HSE06 hybrid DFT gives Ni2F5 (space group C2/c) a magnetic moment per atom of 0.43 μ_B/atom.
r2SCAN meta-GGA predicts that CrIrZn4 (space group C2/m) (remark: not the ground state) has a magnetic moment per atom of 0.00 μ_B/atom.
HSE06 hybrid DFT gives Ta2VSnSe8 (space group P3m1) (-3% uniaxial strain along [11-20]) a magnetic moment per atom of 0.12 μ_B/atom.
r2SCAN meta-GGA gives Fe2GaC (space group P63/mmc) (remark: not the ground state) a magnetic moment per atom of 0.76 μ_B/atom.
r2SCAN meta-GGA predicts that Mn2B2Ge (space group Cmmm) has a magnetic moment per atom of 0.54 μ_B/atom.
r2SCAN meta-GGA predicts that CoCuSn (space group I4mm) (at 8 GPa) has a magnetic moment per atom of 0.26 μ_B/atom.
r2SCAN meta-GGA predicts that NbCo4Pt (space group F-43m) (+1.5% biaxial strain in the (001) plane) has a magnetic moment per atom of 1.11 μ_B/atom.
TPSS gives Hf2Ir2Co2ZnIn (space group P-4m2) a magnetic moment per atom of 0.14 μ_B/atom.
DFT-LDA gives MnPd2Zn (space group Fm-3m) a magnetic moment per atom of 1.03 μ_B/atom.
SCAN gives FePt (space group Pm-3m) (remark: not the ground state) a magnetic moment per atom of 1.78 μ_B/atom. Measurements on FePt (L1_0, P4/mmm) find a saturation moment per atom of 1.7 μB (approximate value, magnetometry).
r2SCAN meta-GGA gives Mo3PbO8 (space group Immm) a magnetic moment per atom of 0.33 μ_B/atom.
r2SCAN+SOC predicts that ordered Hf0.5Ti0.5Zr2Ga2 (space group P4/m) has a magnetic moment per atom of 0.36 μ_B/atom.
r2SCAN meta-GGA gives Fe2Co7Pd3 (space group Cm) (remark: doubtful: it relaxed to a cell whose proportions differ from the given one's by over 8%) a magnetic moment per atom of 1.69 μ_B/atom.
MS-B86bl predicts that FeHg2Al3Ga3 (space group P-62m) has a magnetic moment per atom of 0.12 μ_B/atom.
HSE06 hybrid DFT predicts that Ba2CoOsO6 (space group I4/mmm) (remark: not the ground state) has a magnetic moment per atom of 0.61 μ_B/atom.
GGA-PBEsol gives Pb3HfMn2O9 (space group P-3m1) a magnetic moment per atom of 0.00 μ_B/atom.
r2SCAN meta-GGA gives Li5MnPt6 (space group Immm) (spins ferromagnetic) a magnetic moment per atom of 0.36 μ_B/atom.
DFT-LDA gives MnAuIn (space group I4mm) a magnetic moment per atom of 1.17 μ_B/atom.
GGA-PBEsol gives CoNi3 (space group P-6m2) (+1.5% biaxial strain in the (0001) plane, other dimensions held) a magnetic moment per atom of 0.88 μ_B/atom. When unstrained CoNi3 (alloy, Fm-3m) is measured, the saturation moment per atom is 0.9625 μB (magnetic induction).
BLYP predicts that MoO2 (space group Pa-3) has a magnetic moment per atom of 0.62 μ_B/atom.
GGA-PBEsol predicts that Fe14CoPd (space group I4/mmm) has a magnetic moment per atom of 2.28 μ_B/atom.
vdW-DF predicts that Sn2CrTe6 (space group C2/m) has a magnetic moment per atom of 0.28 μ_B/atom.
EV93 gives FeZn6 (space group Fm-3m) a magnetic moment per atom of 0.17 μ_B/atom.
PBEsol+SOC gives Co4PtPd2Ni3 (space group P4mm) a magnetic moment per atom of 0.98 μ_B/atom.